First-principles data

When Nb₇Sn (I4/mmm) (under biaxial strain of +1.2% in the (110) plane) is calculated with GFN1-xTB (tight binding), the volume is 19 Å³ per atom.
We ran CHGNet 0.3.0 (machine-learned potential) on K₂Cd₂STeSe (Cm) (under biaxial strain of +1.5% in the (001) plane) and found that its volume is 34 Å³ per atom.
When BaFeRhO₆ (P312) (at a pressure of 4.5 GPa) is calculated with r2SCAN-L (remark: doubtful), the volume is 13 Å³ per atom.
When Pt2Ni3Pb4 (P3m1) is calculated with AM05, the volume is 19 Å³ per atom.
We ran r2SCAN+rVV10 on VPt3 (P63/mmc) and found that its volume is 15 Å³ per atom. In experiments on VPt3 (Pm-3m), the volume is 14.49 Å³/atom (diffraction).
When MgTa2S4 (Imm2) (at 8 GPa) is calculated with SevenNet-0 (machine-learned potential), the volume is 17 Å³ per atom.
When BiTe (P6₃/mmc) is calculated with PET-MAD-S 1.6 (machine-learned potential), the volume is 42 Å³ per atom. In the lab, BiTe (P-3m1) shows a volume of 33.89 Å³/atom (diffraction).
When CoPtNi₂Si₅ (Imm2) (under biaxial strain of +4.5% in the (001) plane) is calculated with DFT-PBEsol, the volume is 14 Å³ per atom.
We ran HSE06+D3 on C₁₂H₁₀Cl₂ZnN₂O₄ (P1̄) and found that its volume is 11 Å³ per atom.
When Sc₃Ta₂N₅O₂ (I4/mmm) is calculated with MACE-MPA-0 (machine-learned potential), the volume is 13 Å³ per atom.
We ran PET-OMat-S+D3(BJ) (machine-learned potential) on H₃Se₂ (P1) (at a pressure of 4 GPa) and found that its volume is 13 Å³ per atom.
We ran MACE-MPA-0 (machine-learned potential) on MgCa (Pm3̄m) and found that its volume is 31 Å³ per atom.
When AlB₄NP₄ (R3m) (at a pressure of 5 GPa) is calculated with SG4, the volume is 11 Å³ per atom.
We ran DFT-r2SCAN on ZnAlPSe (R3m) and found that its volume is 21 Å³ per atom.
We ran MS2 on GeSi₅ (P2/c) (under biaxial strain of +3% in the (001) plane) and found that its volume is 21 Å³ per atom.
When LuFeZn4 (F-43m) is calculated with DFT-HSE06, the volume is 16 Å³ per atom.